Simulation summary

Q: What does r2SCAN+rVV10 give for ScBiSb2Te6 (R3m)?
A: The lowest optical phonon at the zone centre (negative if imaginary) is 16.36 cm⁻¹.

Q: What does HSE give for Nb5Si (Cmmm)?
A: The density of states within about 0.4 eV of the Fermi level is 0.606 states/eV per atom.

When unstrained Fe3Ge (P63/mmc) is measured, the volume is 12.21 Å³/atom (diffraction).
Task: estimate the r²SCAN result for D03 Fe3Ge (+1% equibiaxial strain in (110)).
Answer: volume 12 Å³/atom

Q: What does r²SCAN give for Ge3Si2C (I-4m2) (-1% equibiaxial strain in (001))?
A: The volume is 18 Å³/atom.

Task: estimate the GGA-PBEsol result for Mg2CoSn (P6_3/mmc) (uniaxial strain ε = +1% along [11-20]).
Answer: volume 18 Å³/atom

Task: estimate the r²SCAN result for CsSrAs (P4/nmm).
Answer: formation energy -1.0 eV/atom

Task: estimate the DFT-LDA result for GeSi5 (I-4m2).
Answer: calculated smallest direct gap 0.504 eV

Task: estimate the r²SCAN result for HgScAu2Si2 (P-6m2) (remark: without LO-TO splitting).
Answer: highest zone-center phonon frequency 330 cm-1

When AuSn (P63/mmc) is measured, the volume is 22.35 Å³/atom (diffraction).
Q: What does GGA-PBEsol give for AuSn (Fddd)?
A: The volume is 22 Å³/atom.

Task: estimate the GGA-PBEsol result for InGaB2P4 (Amm2).
Answer: lattice constant a 3.515 Å, lattice constant b 7.054 Å, lattice constant c 10.68 Å, density 4.141 g/cm³ and mean distance to the nearest neighbour 2.127 Å

Task: estimate the r2SCAN+rVV10 result for CaMgBiI (R-3m).
Answer: calculated smallest direct gap 2.043 eV

Task: estimate the DFT-LDA result for MgScIrRh (F-43m).
Answer: density of states within about 0.2 eV of the Fermi level 0.415 states/eV per atom and mean Fermi velocity 7.549 10⁵ m/s

Q: What does r²SCAN give for LaFe2Si2 (I4/mmm) (remark: without LO-TO splitting)?
A: The highest zone-center phonon frequency is 428 cm-1.

Task: estimate the HSE result for VWIrCu (Pmmm).
Answer: calculated band gap 0.0 eV

Task: estimate the GGA-PBEsol result for YSc2GaN4 (R3m) (remark: without LO-TO splitting).
Answer: highest zone-center phonon frequency 630 cm-1

Q: What does PET-OMat-S (machine-learned potential) give for NiRh3Al8 (Pm-3m)?
A: The formation energy is -0.6 eV/atom.

Task: estimate the HSE result for W2NiAl3 (R-3m) (-3% uniaxial strain along [0001]).
Answer: volume 13 Å³/atom

Q: What does HSE give for RbKZnSn (P2_1/m) (+1.2% equibiaxial strain in (001))?
A: The longest distance from Rb to its first shell of neighbours is 4.683 Å and the strain normal to the (001) plane is -1.391 %.

Q: What does BEEF-vdW give for MgSbO2F (P21/m) (+2% uniaxial strain along [001], other dimensions held)?
A: The energy relative to the unstrained cell is 1.836 meV/atom and the uniaxial stress, positive in tension is 2.365 GPa.

Task: estimate the GGA-PBEsol result for Ag3AlGa2Se6 (P31m).
Answer: shear modulus (Hill average) 18.68 GPa, Young's modulus (Hill average) 51.43 GPa, highest zone-centre vibration of the computed cell 295.6 cm⁻¹, Poisson's ratio (Hill average) 0.377, longitudinal speed of sound in a polycrystal 3.873 km/s and transverse speed of sound in a polycrystal 1.722 km/s

Q: What does r2SCAN+D3(BJ) give for In2HfN2 (R-3m)?
A: The density is 8.355 g/cm³, the mean distance to the nearest neighbour is 2.343 Å, the lattice constant a is 3.245 Å, the lattice constant c is 28.52 Å and the mean distance from the In site to its 3 nearest neighbours is 2.550 Å.

Task: estimate the GGA-PBEsol result for ZrV5N6 (P-3m1) (on the lattice of ZrTi5N6).
Answer: calculated band gap 0.0 eV

Task: estimate the GGA-PBEsol result for CdZn2Se2Te (Cmc2_1) (remark: without LO-TO splitting).
Answer: highest zone-center phonon frequency 215 cm-1

Q: What does DFT-LDA give for ordered HgBr0.5I0.5 (P4_2cm)?
A: The density of states within about 0.2 eV of the Fermi level is 0.979 states/eV per atom.